Co4Ir2MoW (Amm2), [001], [100] shear strain component = +3.6%
functional: r2SCAN meta-GGA
theoretical bandgap energy: 0.0 eV

InScO3 (R32)
functional: optB88-vdW
remark: doubtful: it includes the strain energy of another functional's geometry
formation energy per atom: -2.8 eV per atom

PdAl2 (Fm-3m)
functional: DFT (PBEsol)
volumetric mass density: 5.216 g/cm^3
avg. NN distance r_NN: 2.550 angstrom
lattice parameter along the a axis: 5.889 angstrom
Pd-site bond length averaged over the 8 nearest neighbours: 2.550 angstrom

HfCu2MgTe4 (I-4)
functional: DFT (PBEsol)
electron effective mass m*: 0.50 m₀

VNbN2 (Pmm2)
functional: DFT (PBE)
remark: doubtful: it includes the strain energy of another functional's geometry
formation energy per atom: -1.1 eV per atom

Sb2Te3 (antimony telluride), 2D slab
functional: r2SCAN+D3(BJ)
remark: doubtful
reciprocal of the direction-averaged inverse hole effective mass: 0.425 m₀

NaFeO2 (sodium ferrite) (C2/m), (001)-plane biaxial strain: +1%
functional: DFT (PBEsol)
net magnetic moment μ: 0.0 μB per atom
observed: unstrained NaFeO2 (R-3m): saturation moment per atom 1.25 μB (in a saturating field, pulsed-field magnetization to 25 T)

RuLaSr2O6 (R-3), (11-20)-plane biaxial strain: -1.5%
functional: DFT (PBE)
c lattice constant: 13.99 angstrom
volumetric mass density: 5.726 g/cm^3
avg. NN distance r_NN: 2.114 angstrom
minimum first-shell coordination distance d_min of O: 1.965 angstrom
longest O–X distance (X = first-shell neighbor): 1.981 angstrom
out-of-plane strain ε_⊥ for the (11-20) orientation: 1.250 %

Al2Ni2ZrHf (P-62m)
functional: PET-OMat-S (machine-learned potential)
Voigt–Reuss–Hill shear modulus: 59.35 GPa
Young's modulus (Voigt–Reuss–Hill average): 155.0 GPa
C11: 212.7 GPa
C12: 73.18 GPa
C13: 118.9 GPa
C33: 153.1 GPa

ordered Hf0.5Ti0.5O2 (Pc), (001)-plane biaxial strain: -2.4%
functional: PET-OMat-S (machine-learned potential)
strain energy E_s: 13.57 meV atom⁻¹
average in-plane stress (σ_xx + σ_yy)/2 (tensile > 0): -8.477 GPa

TiGeO4 (R-3m), at the lattice parameters of SnGeO4
functional: SCAN
electron effective mass m*: 1.98 m₀

Sr2NaSiI (P4mm), [001] axis strained uniaxially by +1%
functional: DFT (PBEsol)
average strain perpendicular to the loading direction: -0.038 %